## alpha-Ga2O3 [R-3c], gap: HSE06
the Bethe-Salpeter equation (on r2SCAN's bands) results
BSE-calculated electron–hole binding energy of the lowest-lying spin-singlet exciton: 0.241 eV
energy offset ΔE of the lowest optically bright exciton from the lowest singlet state: 0.000 meV
energy of the first non-dark singlet exciton relative to the lowest singlet: 0.000 meV
total oscillator strength density of the lowest-lying bright exciton: 0.67 per nm³
f$_{osc}$ (first bright exciton, optimal polarization): 1.0 per nm³
singlet–triplet exchange splitting of the lowest exciton: 19.1 meV
measured: exciton binding 0.11 eV (from a fit to a strongly broadened absorption onset, by optical absorption and ellipsometry)